GGA-PBE gives B32 lithium aluminide (+2% biaxial strain in the (111) plane) an atomic volume of 17 Å^3/atom.
GGA-PBE predicts that Ta2WGeSi4 [#25] has an atomic volume of 16 Å^3/atom.
r²SCAN gives η-AuSn4 [#68] an atomic volume of 26 Å^3/atom. When AuSn4 (Aea2) is measured, the volume is 24.84 Å³/atom (diffraction).
PBE+D3(BJ) predicts that NaLiNbO2 [#156] has an atomic volume of 12 Å^3/atom.